First-principles data

As measured, TbH2O2Cl (P21/m) has a volume of 11.88 Å³/atom (140 K, diffraction). Within MACE-MPA-0 (machine-learned potential), TbH2O2Cl (space group P21/m) (remark: not the ground state) is found to have an atomic volume of 12.3 Å3/atom. SnGeSeTe (space group R3m, rhombohedral) was studied in DFT (r2SCAN), where its atomic volume equals 28.2 Å3/atom.